DFT results

When HfSnO4 in I41md is calculated with PBE, the average volume per atom is 13 Å3/atom.
We ran PBE on Sc5AlN6 in P31m and found that its average volume per atom is 13 Å3/atom.
When Mg2Ni3Ga in R-3m (+1.5% uniaxial strain along [1-100]) is calculated with PBEsol, the average volume per atom is 14 Å3/atom.
We ran PET-OMat-S (machine-learned potential) on TiIrO4 in P21/c and found that its average volume per atom is 11 Å3/atom.
When PtNiGeSi in Pmc21 is calculated with PBEsol, the average volume per atom is 14 Å3/atom.
We ran PET-OMAD-S (machine-learned potential) on Ba3Zr2S4Te3 in I4mm (pressure: 2 GPa) and found that its average volume per atom is 29 Å3/atom.
We ran PBEsol on Sc4C2TeSe in R3m and found that its average volume per atom is 22 Å3/atom.
We ran PBEsol on ZrRuN2 in P-3m1 and found that its average volume per atom is 11 Å3/atom.
When GeSi3C3Sn in P3m1 (pressure: 12 GPa) is calculated with GFN1-xTB (tight binding), the average volume per atom is 13 Å3/atom.
When SiGe in Cm (uniaxial strain ∥ [100]: -3%) is calculated with PBEsol, the average volume per atom is 23 Å3/atom.
When PtNi3SiGe3 in Pm is calculated with PBE, the average volume per atom is 14 Å3/atom.
We ran PBEsol on Li4Mg in C2/m (-1.5% isotropic strain within the (001) plane) and found that its average volume per atom is 20 Å3/atom.
When dicobalt silicide (Co2Si) in P63/mmc (pressure: 10 GPa) is calculated with PET-OMat-S (machine-learned potential), the average volume per atom is 10 Å3/atom. Experiment gives Co2Si (Pnma) at ambient pressure a volume of 10.89 Å³/atom (diffraction).
We ran PBEsol on CdBeSSe in P3m1 and found that its average volume per atom is 21 Å3/atom.
We ran PBE on TiWGa6 in C2/m and found that its average volume per atom is 16 Å3/atom.
We ran r2SCAN on ZrTi4Nb3N8 in R3m and found that its average volume per atom is 10 Å3/atom.
When SbVSe4 in P-6m2 (-2% biaxial strain in the (0001) plane) is calculated with PBE+D3(BJ), the average volume per atom is 22 Å3/atom.
When Ga5Al3As8 in P3m1 (P3m1 order with 25% unlike pairs) is calculated with GFN1-xTB (tight binding), the average volume per atom is 23 Å3/atom.
When In2GaAlN4 in P3m1 (-0.5% isotropic strain within the (0001) plane) is calculated with PET-MAD-S 1.6 (machine-learned potential), the average volume per atom is 13 Å3/atom.
When Fe2CoPd in P4/mmm (-3.6% isotropic strain within the (001) plane) is calculated with PBE, the average volume per atom is 12 Å3/atom.
We ran rev-vdW-DF2 on Ga2NP in P-3m1 and found that its average volume per atom is 13 Å3/atom.
We ran SCAN on NiRu3Si8 in Pm-3m and found that its average volume per atom is 14 Å3/atom.
We ran PBEsol on LuHf2TaO8 in I-4 and found that its average volume per atom is 11 Å3/atom.
We ran LDA on NaCl-type tin antimonide (uniaxial strain ∥ [111]: +1%) and found that its average volume per atom is 28 Å3/atom. In experiments on unstrained SnSb (Fm-3m), the volume is 28.79 Å³/atom (diffraction).
We ran PBEsol on tetragonal BaTiO3 in P4mm and found that its average volume per atom is 13 Å3/atom. As measured, it has a volume of 12.81 Å³/atom (298 K, diffraction).
When Sr2NiCoO6 in P4/mmm is calculated with PBEsol, the average volume per atom is 11 Å3/atom.
We ran PBEsol on silicon carbide (SiC) in Amm2 (+3% isotropic strain within the (001) plane) and found that its average volume per atom is 11 Å3/atom. In the lab, unstrained SiC (R3m) shows a volume of 10.33 Å³/atom (diffraction).
When SnSiO3 in Pm-3m is calculated with revPBE, the average volume per atom is 10 Å3/atom.
We ran PBE on CoNiSi4 in R-3m and found that its average volume per atom is 13 Å3/atom.
We ran PBE on MnFe2CoNi8 in Pmm2 (uniaxial strain ∥ [010]: -2.4%) and found that its average volume per atom is 11 Å3/atom.
We ran SevenNet-l3i5 (machine-learned potential) on Li2TaNbO6 in R3 and found that its average volume per atom is 12 Å3/atom.
When aluminum arsenide (AlAs) in Pa-3 is calculated with PBE, the average volume per atom is 22 Å3/atom. In the lab, AlAs (F-43m) shows a volume of 22.67 Å³/atom (diffraction).